Computed values

r2SCAN+D3(BJ) gives Hf3S3SeTe2 (P31m) an a-axis length of 6.516 Å, a length of lattice vector c of 6.328 Å, a ρ of 6.893 g/cc and a ⟨dNN⟩ of 2.630 Å.
r²SCAN gives AgGaTe2 (C2) an a-axis length of 6.126 Å, a lattice parameter b of 6.121 Å, a length of lattice vector c of 6.554 Å, a ρ of 5.849 g/cc, a ⟨dNN⟩ of 2.690 Å and a mean interatomic distance between gallium and its 4 nearest neighbouring atoms of 2.665 Å. When AgGaTe2 (chalcopyrite, I-42d) is measured, the density is 6.05 g/cm³ (X-ray).
r²SCAN predicts that LuCu4In (F-43m) has an a-axis length of 7.105 Å, a ρ of 10.07 g/cc, a ⟨dNN⟩ of 2.655 Å, a shortest Lu nearest-neighbour distance of 2.946 Å and a maximum distance from Lu to its first-shell neighbors of 3.077 Å. When LuCu4In (F-43m) is measured, a = 7.148 Å (powder XRD).
r²SCAN gives BaPbWO6 (P312) (at 2 GPa) an a-axis length of 5.521 Å, a length of lattice vector c of 5.470 Å, a ρ of 7.179 g/cc, a ⟨dNN⟩ of 2.038 Å, a shortest O nearest-neighbour distance of 1.926 Å and a maximum distance from O to its first-shell neighbors of 2.159 Å.